DFT results

## fergusonite lanthanum orthoniobate
PBEsol, at 300 K with vibrations results
PBEsol volume at 300 K including vibrational effects: 13.77 Å3/atom
lab value: volume 13.95 Å³/atom (diffraction)

## Ni9Mg2La in R-3m, #166
PBEsol, at 300 K with vibrations results
PBEsol volume at 300 K including vibrational effects: 13.33 Å3/atom

## Zr6FeGa2 in P-62m
PBEsol, at 300 K with vibrations results
PBEsol volume at 300 K including vibrational effects: 19.28 Å3/atom

## NiGd2BaO5 in Immm, #71
PBEsol, at 300 K with vibrations results
PBEsol volume at 300 K including vibrational effects: 13.81 Å3/atom
lab value: volume 14.07 Å³/atom (diffraction)

## BaZnSbF in P4/nmm
PBEsol, at 300 K with vibrations results
PBEsol volume at 300 K including vibrational effects: 23.66 Å3/atom
lab value: volume 24.08 Å³/atom (293 K, diffraction)

## BaMn2O9P2 in C2, #5
PBEsol, at 300 K with vibrations results
PBEsol volume at 300 K including vibrational effects: 13.35 Å3/atom

## MgTe (magnesium telluride) in F-43m, #216
PBEsol, at 300 K with vibrations results
PBEsol volume at 300 K including vibrational effects: 33.60 Å3/atom
lab value: MgTe (P63mc): volume 33.00 Å³/atom (diffraction)

## quaternary Heusler MnCoNiSn in F-43m
PBEsol, at 300 K with vibrations results
PBEsol volume at 300 K including vibrational effects: 13.24 Å3/atom